Computed values

At the HSE06 hybrid DFT level, Pb2HgSeTe2 (Imm2, orthorhombic) shows a calculated bandgap energy of 0.00 eV.
According to HSE06 hybrid DFT, scheelite-type ScVO4 (I41/a) (+1% biaxial strain in the (001) plane, other dimensions held) has a calculated bandgap energy of 4.06 eV. Measurements on unstrained ScVO4 (I41/amd) find an optical gap of 3.49 eV (77 K, lowest band of the luminescence excitation spectrum).
According to optPBE-vdW, Ti2FeIr2CuGa2 (P-4m2, tetragonal) (P-4m2 order with 100% unlike pairs) has a calculated bandgap energy of 0.00 eV.
According to PBE0, InAl5SbAs5 (P3m1, trigonal) (at 4 GPa) has a calculated bandgap energy of 2.00 eV.
According to HSE06 hybrid DFT, V5Al2C3 (vanadium aluminum carbide) (R-3m, rhombohedral) has a calculated bandgap energy of 0.00 eV.
At the HSE06 hybrid DFT level, RbBrF (I4/mmm, tetragonal) shows a calculated bandgap energy of 3.66 eV.
At the HSE06 hybrid DFT level, hexagonal MoTe2 (+2.25% shear strain between [1-100] and [0001]) shows a calculated bandgap energy of 1.19 eV. As measured, unstrained MoTe2 (2H, P63/mmc) has a band gap of 0.88 eV (300 K, infrared measurement at ambient conditions).
According to r2SCAN0, GaAl2As3 (P3m1) has a calculated bandgap energy of 2.85 eV.
According to MN15, CaMg2CdSe4 (calcium magnesium cadmium selenide) (Fmmm, orthorhombic) has a calculated bandgap energy of 3.56 eV.
According to DFT-LDA, ordered In0.25Ga0.75P (P3m1, trigonal) has a calculated bandgap energy of 0.79 eV.
According to DFT-LDA, ZrMoN2 (zirconium molybdenum nitride) (P4/mmm, tetragonal) has a calculated bandgap energy of 0.00 eV.
According to AM05, Cd4Zn2S3Te3 (Cm, monoclinic) (+1% biaxial strain in the (001) plane) (remark: doubtful: the gap is so narrow that the bands may be crossed or inverted) has a calculated bandgap energy of 0.14 eV.
According to GW (G₀W₀@r2SCAN), Na6Si2O7 (P2/c) (+2% biaxial strain in the (001) plane, other dimensions held) has a calculated bandgap energy of 5.91 eV.
According to HSE06@PBE, Cs3AuGe4 (Pmmn) (-1.5% uniaxial strain along [010]) has a calculated bandgap energy of 1.31 eV.
At the HSE06 hybrid DFT level, NaSrPbNbO6 (F-43m, cubic) shows a calculated bandgap energy of 3.47 eV.
At the HSE06 hybrid DFT level, the Sr-Pd-Ga compound SrPd5Ga2 (Immm, orthorhombic) shows a calculated bandgap energy of 0.00 eV.
According to vdW-DF3-opt1, ordered Sn0.6Si0.4 (R-3m, rhombohedral) (+2% biaxial strain in the (0001) plane) has a calculated bandgap energy of 0.00 eV.
At the r2SCAN meta-GGA level, Ga4BN4As (R3m, rhombohedral) (at 1 GPa) shows a calculated bandgap energy of 0.00 eV.
According to HSE06 hybrid DFT, PdB (Cmcm) has a calculated bandgap energy of 0.00 eV.
According to r2SCANh, α-SnSe has a calculated bandgap energy of 1.27 eV. When it is measured, the band gap is 0.89 eV (orthorhombic (GeS-type, Pnma), single crystal, 300 K, optical absorption).
According to GW (G₀W₀@HSE06), GaBN2 (P-4m2, tetragonal) has a calculated bandgap energy of 4.82 eV.
According to rVV10, C10H18 (P21/c, monoclinic) (at 1 GPa) has a calculated bandgap energy of 6.08 eV.
According to vdW-DF3-opt2, the Rb-K-Cu-Bi compound Rb2KCu3Bi2 (R-3m, rhombohedral) has a calculated bandgap energy of 1.14 eV.
According to HSE06 hybrid DFT, Ca2MnS3 (calcium manganese sulfide) (C2/m, monoclinic) has a calculated bandgap energy of 2.78 eV.